HSE06+D3 gives TlBiTe2 (space group R3m) a calculated bandgap energy of 0.61 eV.
HSE06 gives TiFeRuSi (space group P4/nmm) a calculated bandgap energy of 1.24 eV.
HSE06 predicts that CdZnAs4 (space group Cc) has a calculated bandgap energy of 1.67 eV.
HSE06 gives Sn3O4 (space group P21/c) a calculated bandgap energy of 2.49 eV. When Sn3O4 (P21/c) is measured, the band gap is 2.61 eV (nanostructure, diffuse reflectance).
HSE06 predicts that HgCdAsBr (space group Pmc21) has a calculated bandgap energy of 2.04 eV.
HSE06 gives CuBe2BS4 (space group I-4) a calculated bandgap energy of 3.05 eV.
DD-r2SCANH with spin-orbit coupling gives AgC2N3 (space group P21/m) a calculated bandgap energy of 4.92 eV.
r2SCAN predicts that Ir3Sn2Bi (space group P-62m) has a calculated bandgap energy of 0.00 eV.
HSE06 gives Tb2O(SeO3)2 (space group P42/ncm) (remark: 4f levels left out) a calculated bandgap energy of 4.62 eV.
r2SCAN predicts that 9R diamond (C) has a calculated bandgap energy of 4.72 eV. In the lab, C (diamond, Fd-3m) shows a band gap of 5.6 eV (300 K).
HSE06 gives Ba4CaTiNb2O12 (space group Cm) a calculated bandgap energy of 3.96 eV.
HSE06 gives SrTeO3 (space group C2/c) a calculated bandgap energy of 4.22 eV.
HSE06 gives CsK2P (space group P-3m1) a calculated bandgap energy of 0.88 eV.
PBEsol predicts that RbKTa2O6 (space group Fm-3m) has a calculated bandgap energy of 2.17 eV.
HSE06 predicts that Au3PS4 (space group I-42m) has a calculated bandgap energy of 0.72 eV.
HSE06 predicts that MgCo2S4 (space group Fd-3m) has a calculated bandgap energy of 1.93 eV.